Computed values

Co8Fe2Nb [C2/m, no. 12], +5.4% [010]/[100] shear strain by DFT (PBEsol) -> mean distance to the nearest neighbour 2.383 Å, shortest distance from Fe to its first shell of neighbours 2.369 Å, longest distance from Fe to its first shell of neighbours 2.579 Å
ordered PbMgSe0.5Te1.5 [P-4m2, no. 115] by PET-OMAD-S (machine-learned potential) -> formation energy -0.52 eV/atom
PbNi2Y [P63/mmc, no. 194], in the unit cell of YNi2Ga by SCAN+rVV10 -> density of states within about 0.2 eV of the Fermi level 0.501 states/eV per atom
AuCs3Ge4 [Pmmn, no. 59] by DFT (r2SCAN) -> volume 36.7 Å³/atom [expt.: volume = 35.69 Å³/atom (diffraction)]
L21 Co2MnGe, ε_biax = +2% in the (111) plane, all other strains zero by TM -> density of states within about 0.2 eV of the Fermi level 0.344 states/eV per atom, mean Fermi velocity 4.771 10⁵ m/s, spin polarisation near the Fermi level 96.31 %, largest spin moment on one atom 3.065 μB [expt.: unstrained Co2MnGe (L21, Fm-3m): ordered moment = 3.6 μB (for Mn)]
HgSnS2 [P3m1, no. 156] by DFT (r2SCAN) -> hole mass (harmonic mean over directions) 0.567 m_e
Ba2Li2STeF2 [P4mm] by hybrid DFT (HSE06) -> volume 22.2 Å³/atom
InAlSe2 [P4/mmm] by optPBE-vdW (remark: without LO-TO splitting) -> highest zone-center phonon 151 cm-1